Cu9GaAl2 (P4/mmm), Pb_Al center, 1/8 substitution | DFT (r2SCAN) | lattice parameter a 3.685 Å | unit-cell parameter c 10.90 Å | mean dopant-site bond length (CN = 12) 2.700 Å | relative variation of the volume per atom 2.005 %
zirconium monotelluride (ZrTe), 2D sheet | DFT (r2SCAN) | lattice parameter a 3.785 Å | vertical distance between the top and bottom atoms 4.311 Å
W7Ag (Cmmm) | DFT (r2SCAN) | lattice parameter a 3.173 Å | unit-cell parameter b 4.449 Å | unit-cell parameter c 18.18 Å | crystal density 18.04 g/cm3 | mean nearest-neighbour distance 2.726 Å | closest atom–atom distance 2.719 Å
RuAl8, (100) slab, parent-cubic {110} orientation, with a thickness of about 13 Å | DFT-PBEsol | lattice parameter a 3.916 Å | unit-cell parameter b 8.386 Å | mean nearest-neighbour distance 2.684 Å | vertical distance between the top and bottom atoms 11.10 Å
Cd4HgZnTe6 (R3), As_Te center (next to 4 Cd), 1/12 substitution | DFT (r2SCAN) | lattice parameter a 7.846 Å | unit-cell parameter c 22.56 Å | mean dopant-site bond length (CN = 4) 2.586 Å | relative variation of the volume per atom -2.018 %
BaAlBO3F2 (P-62c) | hybrid DFT (HSE06) | lattice parameter a 4.889 Å | unit-cell parameter c 9.481 Å [experiment: a = 4.888, c = 9.403 Å (single crystal, 296 K, single-crystal X-ray diffraction)]
In3Ga3Al2P8 (Pm), Ge_Ga center (site 1 of 3), 1/6 substitution | DFT (r2SCAN) | lattice parameter a 6.973 Å | unit-cell parameter b 3.974 Å | unit-cell parameter c 13.15 Å | mean dopant-site bond length (CN = 4) 2.417 Å | relative variation of the volume per atom 0.428 %
K2AuAgO4 (Amm2) | hybrid DFT (HSE06) | lattice parameter a 5.921 Å | unit-cell parameter b 4.369 Å | unit-cell parameter c 12.06 Å